Task: estimate the DFT (PBEsol) result for a Cd dopant on an Al site (Cd_Al) (site 3 of 3) in ordered Al1.5Ga0.5O3 (R3) (1 of 12 replaced).
Answer: unit-cell edge length a 4.888 Å, unit cell dimension c 13.22 Å, avg. dopant–NN distance (6 neighbors) 2.185 Å and ΔV/V (per-atom volumes) 3.083 %

Task: estimate the DFT (PBE) result for a Ga dopant on a Sn site (Ga_Sn) in C15b Laves phase MgCu4Sn (1 of 4 replaced).
Answer: unit-cell edge length a 7.063 Å, avg. dopant–NN distance (16 neighbors) 2.925 Å and ΔV/V (per-atom volumes) -1.329 %

Task: estimate the DFT (PBE) result for an Ag dopant on a Pt site (Ag_Pt) in Fe6PtPd (P4/mmm) (1 of 4 replaced).
Answer: unit-cell edge length a 5.283 Å, unit cell dimension c 3.733 Å, avg. dopant–NN distance (12 neighbors) 2.661 Å and ΔV/V (per-atom volumes) 0.265 %

Task: estimate the DFT (PBEsol) result for a Zn dopant on a Li site (Zn_Li) in lithium oxide (Fm-3m) (1 of 16 replaced).
Answer: unit-cell edge length a 4.691 Å, avg. dopant–NN distance (4 neighbors) 2.127 Å and ΔV/V (per-atom volumes) 7.039 %

Task: estimate the DFT (PBEsol) result for a free-standing 2D crystal of HfSn2S5Se.
Answer: unit-cell edge length a 3.650 Å, length of lattice vector b 19.05 Å and vertical distance between the top and bottom atoms 3.094 Å

Q: What does DFT (PBE) give for monoclinic Nb6C5?
A: The unit-cell edge length a is 5.493 Å, the length of lattice vector b is 9.492 Å, the unit cell dimension c is 5.482 Å, the volumetric mass density is 7.619 g cm⁻³, the mean nearest-neighbour distance is 2.147 Å and the angle between the a and c axes of the conventional cell is 109.7 °.
Experimentally, it has a = 5.447, b = 9.435, c = 5.447 Å (diffraction, on the paper's own axes).

Task: estimate the DFT (PBE) result for a Ga dopant on a Ge site (Ga_Ge) (site 1 of 3) in ordered Ge0.375Si0.625 (P1) (1 of 12 replaced).
Answer: unit-cell edge length a 3.952 Å, length of lattice vector b 6.831 Å, unit cell dimension c 6.816 Å, avg. dopant–NN distance (4 neighbors) 2.436 Å and ΔV/V (per-atom volumes) 0.174 %

Task: estimate the DFT (r2SCAN) result for a Se dopant on a S site (Se_S) in rock-salt lead sulfide (1 of 16 replaced).
Answer: unit-cell edge length a 5.988 Å, avg. dopant–NN distance (6 neighbors) 3.039 Å and ΔV/V (per-atom volumes) 0.659 %

Task: estimate the DFT (LDA) result for a Cl dopant on a Se site (Cl_Se) (site 1 of 2) in Cu2In2SSe3 (C2) (8.33% Cl doping).
Answer: unit-cell edge length a 12.71 Å, length of lattice vector b 5.648 Å, unit cell dimension c 5.657 Å, avg. dopant–NN distance (4 neighbors) 2.600 Å and ΔV/V (per-atom volumes) 0.753 %

Task: estimate the DFT (PBEsol) result for LaAuSn (P63mc) (under +1.2% of biaxial strain in the (0001) plane).
Answer: unit-cell edge length a 4.810 Å and unit cell dimension c 7.633 Å
In experiments on unstrained LaAuSn (LiGaGe-type hexagonal, P63mc), a = 4.738, c = 7.863 Å (single crystal, 296 K, single-crystal XRD).

Q: What does DFT (LDA) give for a C dopant on a N site (C_N) (site 1 of 2) in beta-NaFeO2-type magnesium silicon nitride (1 of 16 replaced)?
A: The unit-cell edge length a is 5.306 Å, the length of lattice vector b is 6.435 Å, the unit cell dimension c is 4.954 Å, the avg. dopant–NN distance (2 neighbors) is 1.819 Å and the ΔV/V (per-atom volumes) is 1.254 %.

Q: What does DFT (PBE) give for TaNbC2 (R-3m)?
A: The unit-cell edge length a is 3.166 Å, the unit cell dimension c is 15.51 Å, the volumetric mass density is 11.02 g cm⁻³, the mean nearest-neighbour distance is 2.234 Å and the closest atom–atom distance is 2.230 Å.